AlGa2Y2Si (space group #187) | r²SCAN | density 5.04 g/cm³ | energy above competing phases -3 meV/atom | cohesive energy 4.42 eV/atom | states at Fermi level 0.31 per eV per atom
CdYKTe3 (space group #186) | r2SCAN+rVV10 | formation energy -1.26 eV/atom
HfSrN2 (space group #194) | r2SCAN, of the electrons alone, at long wavelengths | birefringence 0.018 | refractive index 2.876
RbF3 (space group #58) | r2SCAN+rVV10 | volume 18.5 Å³/atom
rutile-type nickel fluoride | r2SCAN+U | volume 11.2 Å³/atom [measured: volume 11.12 Å³/atom (diffraction)]
CaZn2AsP (space group P3m1) | r²SCAN | density-of-states mass of the electrons 1.18 mₑ | electron mass in the lightest direction 0.24 mₑ | electron mass in the heaviest direction 1.31 mₑ | electrons' distance to the next band at their edge 2.09 eV | density-of-states mass of the holes 0.65 mₑ | hole mass in the lightest direction 0.27 mₑ
Na5KH5F (space group #12) | r2SCAN+rVV10 | formation energy -0.71 eV/atom
HfBa2SbO6 (space group #65) | r²SCAN | formation energy -2.90 eV/atom
Hf2ZrS6 (space group C2/m) | r²SCAN | static dielectric constant 26.5
Ga2SrSi (space group #63) | linear response in PBEsol | electron-phonon coupling λ 0.40
KLaF4 (space group P4/mmm) | DD-r2SCANH with spin-orbit coupling | calculated band gap 12.19 eV
Nb3Na2O6 (space group #189) | r²SCAN | density 5.28 g/cm³ | energy above competing phases 29 meV/atom | cohesive energy 6.05 eV/atom | states at Fermi level 0.19 per eV per atom
CaMgTi2N4 (space group R-3m) | r²SCAN | density 4.22 g/cm³ | cohesive energy 5.61 eV/atom
double perovskite PtMgLa2O6 | HSE06 | calculated least direct gap 3.90 eV
Ti2RhB2 (space group Pbam) | r²SCAN | density 6.66 g/cm³ | energy above competing phases 34 meV/atom | cohesive energy 6.40 eV/atom | states at Fermi level 0.46 per eV per atom
chalcopyrite lithium gallium selenide | HSE06 | calculated band gap 3.24 eV [measured: band gap 3.4 eV (powder, optical band gap)]
NbSe2Cl2 (space group #12) | r²SCAN | electron effective mass 0.57 m_e
LuLiO2 (space group #166) | HSE06 | calculated band gap 6.04 eV
Zn2LaP2 (space group #164) | r²SCAN | density 5.49 g/cm³ | energy above competing phases 46 meV/atom | cohesive energy 3.58 eV/atom | states at Fermi level 0.38 per eV per atom
MoCs4O5 (space group #79) | DD-r2SCANH with spin-orbit coupling | calculated band gap 5.85 eV
Ca3SbN (space group #194) | r²SCAN | hole mass in the lightest direction 0.31 mₑ | hole mass in the heaviest direction 0.36 mₑ | density-of-states mass of the holes 0.39 mₑ | holes' distance to the next band at their edge 0.04 eV | holes' least distance to the next band, among the states near their edge 0.00 eV | distance from the holes' edge to the other spin's 0.00 eV
2H-molybdenum disulfide (space group #194) | r2SCAN+rVV10 | formation energy -0.99 eV/atom [measured: formation enthalpy -275.31 kJ/mol (298 K)]
trifluoramine oxide (space group #164) | HSE06 | calculated band gap 7.40 eV
RhSe (space group #194) | r²SCAN | volume 16.9 Å³/atom [measured: volume 15.95 Å³/atom (diffraction)]